Computed values

[PBE] Mn4Si2Zr [P4_2/mnm]: lattice constant a = 6.851 Å, lattice constant c = 3.835 Å
[PBEsol] As5In2Lu3 [C2/m] (remark: doubtful: it includes the strain energy of another functional's geometry): E_form = -0.79 eV per atom
[r2SCAN] LaLiO7V2 [I-4m2], +3% uniaxial strain along [110]: theoretical band gap = 0.58 eV
[PBEsol] RbLiF2 [C2/c], -1% uniaxial strain along [100]: lattice constant a = 5.729 Å, length of lattice vector b = 11.14 Å, lattice constant c = 7.808 Å, ρ = 3.499 g/cm^3, average nearest-neighbor distance = 2.066 Å, shortest Li–X distance (X in the first shell) = 1.798 Å; vs experimental value: RbLiF2 (C2/c): a = 5.83, b = 11.16, c = 7.86 Å (diffraction, on the paper's own axes)
[LDA] AlCuSe4Si [I-4]: lowest optical phonon frequency at Γ (imaginary shown as negative) = 75.13 cm-1
[PBEsol] AlCu2InO4 [P2/m]: speed of sound (shear waves, polycrystal) = 3.051 km/s, Debye temperature from elastic constants = 448.8 K
[SevenNet-0 (machine-learned potential)] C4TaTi6V [Cm]: lowest optical phonon frequency at Γ (imaginary shown as negative) = 123.0 cm-1
[PBE] Ba2Hf2O5S [I4/mmm]: effective mass of electrons = 0.43 mₑ
[PET-OMAD-S (machine-learned potential)] AuGaSTe [R3m]: elastic stiffness coefficient c44 = 7.90 GPa
[r2SCAN] RuCo3PdSi10 [Cm], at 12 GPa: DOS within ~0.4 eV of E_F = 0.217 states/eV per atom
[HSE06@PBE] MgO2Sn [P4mm]: theoretical band gap = 2.23 eV
[TPSS] WMo5C6 [Amm2]: atomic volume = 10.4 A^3/atom